DFT results

crystal & space group & system & method & remark & result & measured \\
\hline
monoclinic ZrSnPtTe$_{6}$ & No. 8 & - & PET-OMat-S (machine-learned potential) & doubtful: it includes the strain energy of another functional's geometry & E$_{form}$ -0.43 eV per atom & - \\
Ba3InO & Pm-3m & - & LAK & - & E$_{form}$ -1.40 eV per atom & - \\
monoclinic Li$_{2}$AlCoO$_{4}$ & No. 10 & - & HSE06 hybrid DFT & - & E$_{form}$ -2.30 eV per atom & - \\
post-perovskite magnesium metagermanate & - & - & r2SCAN meta-GGA & - & lowest q = 0 optical phonon frequency ν$_{opt}$ (minus sign if imaginary) 127.9 cm-1; average high-frequency dielectric constant 3.648; n$_{avg}$ (long-wavelength limit, mean over directions) 1.910 & MgGeO3 (phase not stated): refractive index 1.741 (at 589 nm, least principal value) \\
monoclinic indium tantalate & - & -1% equibiaxial strain in (001) & r2SCAN meta-GGA & - & cell volume per atom 12.0 Å3/atom & unstrained InTaO4 (P2/c): volume 11.98 Å³/atom (diffraction) \\
rhombohedral CdY$_{4}$Zn$_{2}$Al & No. 166 & - & DFT (PBEsol) & - & cell volume per atom 23.0 Å3/atom & - \\
rhombohedral In$_{6}$AlSb$_{7}$ & No. 160 & - & DFT (PBEsol) & - & E$_{form}$ -0.07 eV per atom & - \\
hexagonal ZrWIr$_{6}$ & No. 187 & - & r2SCAN+D3(BJ) & - & DOS near E$_{F}$ (about ±0.2 eV) 0.391 states/eV per atom & - \\
SrNiRuGe2 & I-4m2 & +1.5% biaxial strain in the (001) plane & MACE-MPA-0 (machine-learned potential) & without LO-TO splitting & maximum zone-center phonon frequency (no LO-TO splitting) 232 cm-1 & - \\
orthorhombic Co$_{3}$Ga$_{2}$Ge$_{2}$ & No. 71 & - & PET-OMat-S (machine-learned potential) & - & bulk modulus B$_{0}$ 134 GPa & - \\
monoclinic tin sesquioxide & No. 12 & +1% equibiaxial strain in (001) & MACE-MPA-0+D3(BJ) (machine-learned potential) & without LO-TO splitting & maximum zone-center phonon frequency (no LO-TO splitting) 573 cm-1 & - \\
hexagonal Sc$_{4}$InN$_{2}$S & No. 187 & - & LAK & - & calculated energy gap 0.00 eV & - \\
rhombohedral ordered Cd$_{0.5}$Zn$_{0.5}$In$_{2}$O$_{4}$ & No. 160 & +0.8% equibiaxial strain in (0001) & r2SCAN meta-GGA & - & calculated minimum direct band gap 0.946 eV & - \\
trigonal FrRbAg$_{2}$Te$_{2}$ & No. 164 & under an applied pressure of 1.5 GPa & HISS & - & calculated energy gap 1.69 eV & - \\
CoPd8 & I4/mmm & - & PET-OMat-S (machine-learned potential) & - & elastic stiffness coefficient c$_{44}$ 78.01 GPa; Poisson's ratio from the Hill-averaged bulk and shear moduli 0.354; polycrystalline longitudinal sound velocity 4.476 km/s; polycrystalline transverse sound velocity 2.128 km/s; elastic-constant Debye temperature T$_{D}$ 289.6 K & - \\
tetragonal bismuth oxyselenide & No. 139 & under an applied pressure of 5 GPa & HSE06 hybrid DFT & - & calculated energy gap 1.26 eV & - \\
cubic LaAg & No. 221 & using the LaIn cell parameters & DFT (PBEsol) & - & DOS near E$_{F}$ (about ±0.2 eV) 1.105 states/eV per atom; mean carrier speed at the Fermi energy 4.273 10⁵ m/s; Drude ħω_p (rms average over x, y and z) 4.593 eV; ρ$_{0λ}$ averaged over transport directions 12.34 10⁻¹⁶ Ω m² & - \\
rhombohedral ordered GaP$_{0.8}$Sb$_{0.2}$ & No. 160 & - & DFT-LDA & - & E$_{form}$ -0.32 eV per atom & - \\
CdGaAsS & R3m & - & r2SCAN meta-GGA & - & E$_{form}$ -0.62 eV per atom & - \\
1T-platinum(IV) sulfide & - & +1.5% equibiaxial strain in (10$\bar{1}$0) & SevenNet-l3i5+D3(BJ) (machine-learned potential) & - & strain energy 2.793 meV per atom; average in-plane normal stress (+ tensile, − compressive) 1.652 GPa & - \\
trigonal B$_{2}$Al$_{4}$AsSb$_{5}$ & No. 156 & shear strain of +2.25% between the [0001] and [1$\bar{1}$00] directions & r2SCAN meta-GGA & - & mean nearest-neighbor separation 2.435 Å; shortest As nearest-neighbour distance 2.457 Å; d$_{max}$ from As to its first coordination shell 2.496 Å & - \\
monoclinic Ta$_{4}$V$_{4}$Al$_{3}$Sn & No. 10 & - & r2SCAN meta-GGA & - & average nearest-neighbor distance around Sn (CN = 12) 2.819 Å; average nearest-neighbor distance around Al (CN = 12) 2.772 Å & - \\
monoclinic Pb$_{2}$CdSnTe$_{4}$ & No. 10 & - & DFT (PBEsol) & - & cell volume per atom 31.1 Å3/atom & - \\
trigonal In$_{3}$BN$_{3}$P & No. 156 & +1% equibiaxial strain in (11$\bar{2}$0) & HSE06 hybrid DFT & - & calculated energy gap 0.00 eV & - \\
sodium ruthenium fluoride NaRuF6 & P312, trigonal & - & DFT-LDA & - & cell volume per atom 13.0 Å3/atom & - \\
tetragonal Sr$_{2}$K$_{2}$NiO$_{2}$Te$_{2}$ & No. 139 & - & DFT (PBEsol) & not the ground state & bulk modulus B$_{0}$ 49 GPa & - \\
triclinic BeCd$_{2}$Hg$_{2}$Te$_{5}$ & No. 1 & - & PET-OMat-S (machine-learned potential) & - & Hill shear modulus 16.52 GPa; Young's modulus E in the Hill approximation 43.19 GPa; highest Γ-point phonon frequency of the simulation cell 399.0 cm-1; enthalpy of mixing ΔH$_{mix}$ from the I$\bar{4}$ end members BeCd$_{4}$Te$_{5}$ and BeHg$_{4}$Te$_{5}$ 2.367 meV per atom; Poisson's ratio from the Hill-averaged bulk and shear moduli 0.307; polycrystalline longitudinal sound velocity 3.056 km/s & - \\
monoclinic TaVIr$_{10}$ & No. 12 & - & DFT (PBEsol) & doubtful: it relaxed to a cell whose proportions differ from the given one's by over 8% & E$_{form}$ -0.36 eV per atom & - \\
monoclinic RbLiZnS$_{2}$ & No. 15 & +3% equibiaxial strain in (100) & DFT (PBEsol) & without LO-TO splitting & maximum zone-center phonon frequency (no LO-TO splitting) 366 cm-1 & - \\
monoclinic In$_{3}$AsS$_{2}$Se$_{4}$ & No. 8 & using the Sb$_{3}$AsS$_{2}$Se$_{4}$ cell parameters & r2SCAN+D3(BJ) & - & lowest q = 0 optical phonon frequency ν$_{opt}$ (minus sign if imaginary) -80.46 cm-1 & - \\
trigonal ordered Mg$_{0.25}$Cd$_{0.75}$Se$_{0.25}$Te$_{0.75}$ & No. 156 & - & rMS-RPBEl & - & cell volume per atom 34.1 Å3/atom & - \\
Sc2Zr3N4 & P-3m1 & - & PET-OMAD-S (machine-learned potential) & - & cell volume per atom 12.8 Å3/atom & - \\